When La2RuAlO6 (#123) is calculated with revPBE, the average DOS within approximately ±0.2 eV of the Fermi level is 0.292 states/eV per atom and the spin polarisation in the vicinity of the Fermi level is -25.02 %.
When Mg2CuO3 (#71) (+1.6% axial strain along [010] at fixed cross-section) is calculated with MACE-MPA-0 (machine-learned potential), the energy difference ΔE with respect to the unstrained lattice is 1.782 meV per atom and the σ (uniaxial, tension positive) is 3.585 GPa.
When Cd2AsBr (#187) is calculated with r2SCAN, the density is 6.195 g cm⁻³, the average nearest-neighbour interatomic distance is 2.864 Å, the a-axis lattice constant is 4.103 Å, the c-axis lattice parameter is 6.982 Å and the mean distance between the bromine site and the 6 closest atoms is 3.128 Å.
When YSc2AlN4 (#166) is calculated with PBEsol, the volume per atom is 11.2 A^3/atom.
When CuGaSSe (#156) is calculated with PBEsol, the average DOS within approximately ±0.2 eV of the Fermi level is 0.243 states/eV per atom and the avg. Fermi velocity vF is 2.410 10⁵ m/s.
When ordered ZnS0.5Se0.5 (#216) is calculated with PBEsol, the total energy with respect to the R3m-ordered phase is 0.044 meV per atom.
We ran PBEsol on InCu3O2 (#166) (at a pressure of 7.5 GPa) (remark: without LO-TO splitting) and found that its maximum zone-center phonon frequency (no LO-TO splitting) is 609 cm^-1.
We ran revTPSS on ordered HgS0.2Te0.8 (#139) (fixed Pb5STe4 cell) and found that its calculated Eg is 0.00 eV.
We ran PBEsol on SnAsGe2 (#25) (at a pressure of 2 GPa) and found that its maximum first-shell Ge–neighbour separation r_max is 2.860 Å and its (V − V0)/V0 is -2.545 %.
We ran r²SCAN+SOC on ordered FeS0.5Se0.5 (#187) and found that its average DOS within approximately ±0.2 eV of the Fermi level is 0.876 states/eV per atom and its avg. Fermi velocity vF is 2.635 10⁵ m/s.
We ran optB88-vdW on ordered SnS0.5Te0.25Se0.25 (#6) (remark: doubtful: the k-points may have missed a band edge, or a crossing of bands) and found that its conduction-band effective mass is 0.34 mₑ.
When SiO2 (P6222) is calculated with PBE, the volume per atom is 14.0 A^3/atom. When it is measured, the volume is 13.23 Å³/atom (diffraction).
We ran LDA on Si3C (P-4m2) and found that its volume per atom is 14.3 A^3/atom.
We ran r2SCAN on ordered W0.5Mo0.5O3 (#99) (remark: doubtful: it includes the strain energy of another functional's geometry) and found that its formation energy is -2.17 eV atom⁻¹.
We ran MACE-MPA-0 (machine-learned potential) on a sheet of CoCl2 (+2% uniaxial strain in its plane, at right angles to a shortest lattice vector, other dimensions held) and found that its frequency of the lowest Γ-point optical mode (negative values denote imaginary frequencies) is 138.3 cm^-1.
We ran MACE-MPA-0 (machine-learned potential) on In5ScN6 (#25) (remark: without LO-TO splitting) and found that its maximum zone-center phonon frequency (no LO-TO splitting) is 581 cm^-1.
We ran revPBE on Sr2HfPbO6 (#225) and found that its formation energy is -2.34 eV atom⁻¹.
We ran PBEsol on ordered Hf0.5Zr0.25Ti0.25O2 (#3) (under biaxial strain of +2% in the (001) plane, other dimensions fixed) and found that its mean in-plane stress (negative in compression) is 8.526 GPa.
When ordered AgGa0.5Al1.5 (#47) (at a pressure of 3 GPa) is calculated with revPBE, the average DOS within approximately ±0.2 eV of the Fermi level is 0.377 states/eV per atom.
We ran PBEsol on RuNiSi4 (#166) and found that its average DOS within approximately ±0.4 eV of the Fermi level is 0.335 states/eV per atom.
When Cd2SSe (P4/mmm) is calculated with vdW-DF2 (remark: doubtful), the average DOS within approximately ±0.2 eV of the Fermi level is 0.102 states/eV per atom.
When MoAl5 (#182) (+2% axial strain along [0001] at fixed cross-section) is calculated with PET-OMat-S (machine-learned potential), the energy difference ΔE with respect to the unstrained lattice is 5.274 meV per atom and the σ (uniaxial, tension positive) is 5.329 GPa.
We ran PW91 on Mg2Zn4SSe5 (#156) (+0.8% equibiaxial strain in (0001)) and found that its volume per atom is 24.3 A^3/atom.
When ScInAl2N4 (Pm) is calculated with PET-MAD-S 1.6 (machine-learned potential), the frequency of the lowest Γ-point optical mode (negative values denote imaginary frequencies) is 124.9 cm^-1.
We ran r2SCAN on Zn3P2 (zinc phosphide) (#224) and found that its volume per atom is 18.0 A^3/atom. As measured, Zn3P2 (P42/nmc) has a volume of 18.59 Å³/atom (diffraction).
When Nb3V3As2 (#155) is calculated with PBE, the Voigt–Reuss–Hill shear modulus is 88.03 GPa, the Hill-averaged Young's modulus is 227.3 GPa, the elastic stiffness c11 is 292.4 GPa, the elastic stiffness c12 is 126.6 GPa, the elastic stiffness c13 is 125.9 GPa and the elastic stiffness c33 is 291.1 GPa.
When Na2CoSnO4 (C2/m) is calculated with PBEsol, the formation energy is -1.51 eV atom⁻¹.
We ran PBEsol on MnNiPI (#156) (remark: doubtful: it includes the strain energy of another functional's geometry) and found that its formation energy is -0.10 eV atom⁻¹.
We ran MACE-MPA-0+D3(BJ) (machine-learned potential) on Cu2InGaO4 (P-3m1) (+2.4% biaxial strain in the (0001) plane) and found that its frequency of the lowest Γ-point optical mode (negative values denote imaginary frequencies) is 38.87 cm^-1.
We ran vdW-DF on Sr2ZrTiO6 (Fm-3m) and found that its formation energy is -3.53 eV atom⁻¹.
When TaMoGeSi3 (#99) is calculated with PBE, the average DOS within approximately ±0.2 eV of the Fermi level is 0.235 states/eV per atom.
When hexagonal lithium peroxide (+0.75% equibiaxial strain in (0001)) is calculated with r2SCAN, the directionally averaged hole effective mass (harmonic mean) is 2.941 mₑ, the energy difference ΔE with respect to the unstrained lattice is 0.566 meV per atom and the mean in-plane stress (negative in compression) is 1.785 GPa.